First-principles data

Calculations on AlN [Fm-3m] (+2.4% biaxial strain in the (001) plane) with r²SCANh yield a computed minimum direct band gap of 6.777 eV. In the lab, AlN (F-43m) shows a smallest direct gap of 5.93 eV (film, spectroscopic ellipsometry).
With PBEsol, we obtain for LiO [P42/mnm] (-1.6% uniaxial strain along [100]) a computed minimum direct band gap of 3.570 eV. In the lab, unstrained LiO (P63/mmc) shows an optical gap of 3.0 eV (powder, 295 K, UV/Vis diffuse reflectance).
Calculations on PbZn3Se3Te [P3m1] with HISS yield a computed minimum direct band gap of 2.226 eV and a hole eff. mass (directional harmonic avg.) of 0.381 m_e.
With B1WC, we obtain for GaPO4 [I-4] a computed minimum direct band gap of 6.935 eV. Experimentally, GaPO4 (P3121) has a band gap of 7.1 eV.
With PBEsol, we obtain for Y2LuAlS6 [R3] a computed minimum direct band gap of 2.372 eV.
Calculations on SeOF2 [P1] with HSE06+D3(BJ) yield a computed minimum direct band gap of 6.029 eV.
Calculations on ordered CdS0.5Te0.5 [P-4m2] (+1.2% uniaxial strain parallel to [100]) with GLLB-SC yield a computed minimum direct band gap of 1.237 eV.
With TASK, we obtain for NaHS [I4mm] a computed minimum direct band gap of 5.127 eV.
With LDA, we obtain for InB3N4 [Cm] a computed minimum direct band gap of 0.630 eV.
With HSE06, we obtain for CuPt-ordered In0.5Ga0.5P (+3% biaxial (10-10) strain at constant perpendicular cell length) a computed minimum direct band gap of 1.073 eV. In the lab, unstrained In0.5Ga0.5P (CuPt-ordered, R3m) shows a band gap of 1.85 eV (298 K, ordered alloy, smallest gap observed).
With GW (G0W0 from HSE06), we obtain for AlSiTe3 [C2/m] ((001) in-plane biaxial strain of +0.5%) a computed minimum direct band gap of 2.040 eV.
Calculations on LiTaRuSi [F-43m] with HSE06 yield a computed minimum direct band gap of 2.275 eV.
With LDA, we obtain for zinc-blende Si0.5Ge0.5 ((111) in-plane biaxial strain of +0.5%) a computed minimum direct band gap of 1.608 eV.
With HSE06, we obtain for ordered Rb0.5K0.5F [Fm-3m] a computed minimum direct band gap of 8.322 eV.
With evGW@r²SCAN, we obtain for PbZn4Te2Se3 [Cm] a computed minimum direct band gap of 2.328 eV.
With DD-r²SCANH, we obtain for LiZnPO4 [I-4] (+0.5% uniaxial strain parallel to [100]) a computed minimum direct band gap of 9.604 eV.
With HSE06, we obtain for Sr2CdSe2F2 [P-4m2] a computed minimum direct band gap of 2.947 eV.
Calculations on ordered In0.5Ga0.5Te [P3m1] with HSE12s yield a computed minimum direct band gap of 0.961 eV.
With DD-PBE0, we obtain for KAsF6 [R-3] (+1.5% uniaxial strain along [0001]) a computed minimum direct band gap of 12.42 eV.
Calculations on RbMgAgTe2 [I-4m2] (+1% uniaxial strain along [001], other dimensions held) with HSE06 yield a computed minimum direct band gap of 2.325 eV.
With HSE06, we obtain for AgF [P63/mmc] ((0001) in-plane biaxial strain of -1.2%) (remark: doubtful: it relaxed to a cell whose proportions differ from the given one's by over 8%) a computed minimum direct band gap of 2.021 eV, an elastic strain energy of 0.603 meV/atom and a mean in-plane stress (negative in compression) of -0.536 GPa. In experiments on unstrained AgF (Fm-3m), the smallest direct gap is 4.63 eV (single crystal, direct transition at zone centre).
With DD-RSH-CAM, we obtain for VCoSi [F-43m] ((001) in-plane biaxial strain of +1.6%) a computed minimum direct band gap of 1.406 eV.
Calculations on ordered AlP0.6As0.2Sb0.2 [R3m] (in the Ga5P3AsSb lattice) with LDA (remark: doubtful: the gap is so narrow that the bands may be crossed or inverted) yield a computed minimum direct band gap of 0.708 eV.
With TASK, we obtain for CaCu2SiS4 [I-42m] (in the SrCu2SiS4 lattice) a computed minimum direct band gap of 2.323 eV.